Crystal & Symmetry & experiment & Functional & Volume [Å3/atom] \\
\hline
CdCl2-type NiI2 & R-3m & - & LAK & 32.5 \\
rock-salt RbH & Fm-3m & volume = 27.35 Å³/atom (298 K, diffraction) & DFT (LDA) & 24.2 \\
cubic perovskite LiBaF3 & - & - & RPBE & 14.0 \\
half-Heusler TiPtSn & - & volume = 19.48 Å³/atom (diffraction) & rev-vdW-DF2 & 19.8 \\